Computed values

Within optB88-vdW, Co3 Mn1 Pb1 Sn3 (space group R3) is found to have a DOS within ~0.2 eV of EF of 0.823 states/eV per atom, a spin polarisation in the vicinity of the Fermi level of -51.51 % and a largest local spin magnetic moment μ_spin of 2.456 μB. Ba2 O6 Pb1 Ti1 (space group Fm-3m) was studied in LAK, where its conduction-band effective mass equals 0.35 m₀. Within rev-vdW-DF2, Al1 B2 In3 N6 (space group Amm2) is found to have a mass density of 4.877 g/cm3, an average nearest-neighbor distance ⟨dNN⟩ of 1.714 Å, an a of 6.295 Å, a b of 2.992 Å, a unit-cell parameter c of 17.25 Å and a mean In-site bond distance (CN = 3) of 2.031 Å. cubic SZO was studied in WC, where its volume per atom equals 14 Å^3/atom. As measured, SrZrO3 (Pnma) has a volume of 13.79 Å³/atom (diffraction). boron phosphate (space group P3_121) (P = 15 GPa) was studied in HSE06, where its calculated bandgap energy equals 10.0 eV. Within PET-MAD-S 1.6 (machine-learned potential), Cl1 I5 Rb2 Zr1 (space group I4mm) (P = 2 GPa) is found to have a volume per atom of 37 Å^3/atom. Within rev-vdW-DF2, Mo1 Se4 W1 (space group P-6m2) (P = 4.5 GPa) (remark: doubtful) is found to have a calculated minimum direct energy gap of 1.391 eV. In the lab, Mo1 Se4 W1 (alloy, P63/mmc) at ambient pressure shows a smallest direct gap of 1.6 eV (80 K, reflectance). Within PBE+U, Co1 La2 Ni1 O6 (space group R-3) is found to have a largest local spin magnetic moment μ_spin of 1.700 μB. Within r2SCAN, Ge1 Si4 Sn1 (space group P-1) (-0.5% [010] uniaxial strain) is found to have a calculated minimum direct energy gap of 1.089 eV. Within PBEsol, Fe1 Mn2 Ni4 Pt1 (space group Pmm2) is found to have a mass density of 10.80 g/cm3, an average nearest-neighbor distance ⟨dNN⟩ of 2.490 Å, an a of 3.574 Å, a b of 3.581 Å, a unit-cell parameter c of 7.156 Å and a mean Fe-site bond distance (CN = 12) of 2.528 Å. Within rev-vdW-DF2, Cd2 I1 P1 (space group P3m1) ((0001) biaxial strain, ε∥ = -2.4%, ε⊥ = 0) is found to have an average nearest-neighbor distance ⟨dNN⟩ of 2.594 Å, a smallest first-neighbour distance of phosphorus of 2.454 Å and a distance from P to its farthest first-shell neighbor of 2.484 Å. zinc-blende indium phosphide (-2% [110] uniaxial strain) was studied in Vashishta (force field) (remark: without LO-TO splitting), where its highest Γ-point phonon frequency equals 327 cm-1. In experiments on unstrained InP (zinc blende (B3), F-43m), the highest zone-centre phonon is 306.9 cm⁻¹ (confocal micro-Raman). Al1 Ga1 Mg14 (space group Amm2) (shear strain of +1.5% between the [100] and [001] directions) was studied in PBE, where its DOS within ~0.4 eV of EF equals 0.336 states/eV per atom. Within PET-OMat-S (machine-learned potential), Ge1 Pd2 Si1 (space group P2_1) is found to have a bulk modulus B0 of 111 GPa. Mg1 O2 Zn1 (space group P3m1) (P3m1-type order, 38% pairs of dissimilar atoms) was studied in MACE-MPA-0+D3(BJ) (machine-learned potential), where its volume per atom equals 12 Å^3/atom. Cr2 Lu12 Sn3 (space group I4/mmm) was studied in PBE, where its net spin moment equals 0.0 μB/atom. monoclinic HfO2 (space group P21/c) (+0.5% biaxial strain in the (010) plane) was studied in PBEsol, where its E_strain equals 0.385 meV per atom and its mean in-plane stress (negative in compression) equals 1.377 GPa. As1 Co1 Pd1 Sb1 (space group Pmm2) (+2.4% isotropic strain within the (001) plane) was studied in PBEsol (remark: doubtful), where its E_strain equals 10.04 meV per atom. Within PBE, CdZn3STe3 (space group Pm) is found to have a smallest first-neighbour distance of tellurium of 2.647 Å and a distance from Te to its farthest first-shell neighbor of 2.859 Å. chalcopyrite silver indium selenide was studied in r2SCAN, where its wavenumber of the lowest-lying optical phonon at the Brillouin zone centre (negative if imaginary) equals 24.05 cm-1. Within vdW-DF-cx, calcite-type ScBO3 (space group R-3c) (+3.6% shear strain between [0001] and [1-100]) is found to have a harmonic average of the effective mass of holes over crystal directions of 1.394 m₀, an E_strain of 3.208 meV per atom and a σ_shear of 2.818 GPa. Al1 Ga1 In2 O6 (space group P-6m2) (-0.8% [0001] uniaxial strain) was studied in PBE, where its a equals 3.337 Å, its unit-cell parameter c equals 12.03 Å, its mass density equals 6.046 g/cm3, its average nearest-neighbor distance ⟨dNN⟩ equals 1.980 Å, its smallest first-neighbour distance of oxygen equals 1.878 Å and its distance from O to its farthest first-shell neighbor equals 2.205 Å. Within BLYP+SOC, N2 Ti1 W1 (space group P-6m2) (lattice fixed to that of HfWN2) is found to have a calculated bandgap energy of 0.0 eV. Within PBE, Cd3 Cu2 P10 (space group R3m) is found to have a volume per atom of 20 Å^3/atom.